Simulation summary

DFT-PBEsol gives HfZr2N3 [I4/mmm] (remark: doubtful: it includes the strain energy of another functional's geometry) an enthalpy of formation of -1.96 eV atom⁻¹.
Experimentally, HfO2 (P21/c) has a formation enthalpy of -3.955 eV/atom (298 K, Barin thermochemical tables). DFT-PBEsol gives baddeleyite-type hafnium(IV) oxide an enthalpy of formation of -3.74 eV atom⁻¹.
PBE+D3 predicts that ordered Ga0.5Al0.5N [P3m1] (P3m1-type order, 33% pairs of dissimilar atoms) (remark: doubtful: it includes the strain energy of another functional's geometry) has an enthalpy of formation of -1.02 eV atom⁻¹.
DFT-PBE gives Ba2ScGaO4F2 [I4/mmm] (remark: doubtful: it includes the strain energy of another functional's geometry) an enthalpy of formation of -2.94 eV atom⁻¹.
DFT-PBEsol gives Sn2SiGe3 [Cm] an enthalpy of formation of 0.06 eV atom⁻¹.
PET-OMat-S (machine-learned potential) gives Co3Au3Sn2 [R3m] an enthalpy of formation of 0.14 eV atom⁻¹.
PBE+U predicts that CsScCoF6 [Imma] has an enthalpy of formation of -3.42 eV atom⁻¹.
DFT-PBE gives ordered CdS0.5Se0.5 [Cm] (Cm-type order, 56% pairs of dissimilar atoms) an enthalpy of formation of -0.62 eV atom⁻¹.
MACE-MPA-0 (machine-learned potential) gives γ′-Ni3Ga an enthalpy of formation of -0.29 eV atom⁻¹.
DFT-PBEsol gives Pd3PtGe2Sn2 [Pm] an enthalpy of formation of -0.54 eV atom⁻¹.
In experiments on GaSe (phase not stated), the formation enthalpy is -158.99 kJ/mol (298 K). PBE+D3(BJ) gives β-gallium monoselenide [P6_3/mmc] (initial structure: P63/mmc) an enthalpy of formation of -0.56 eV atom⁻¹.
DFT (r2SCAN) predicts that Ru2FeTa [Fm-3m] has an enthalpy of formation of -0.31 eV atom⁻¹.
DFT-PBE predicts that In2AlP3 [P-3m1] (remark: doubtful: it includes the strain energy of another functional's geometry) has an enthalpy of formation of -0.10 eV atom⁻¹.
BLYP predicts that ordered InGa0.5Al0.5O3 [P-6m2] (remark: doubtful: it includes the strain energy of another functional's geometry) has an enthalpy of formation of -1.95 eV atom⁻¹.
PET-OMat-S (machine-learned potential) gives In6AlSb7 [Cm] an enthalpy of formation of -0.11 eV atom⁻¹.
DFT-PBE predicts that Ru4GeC3 [R3m] has an enthalpy of formation of 0.47 eV atom⁻¹.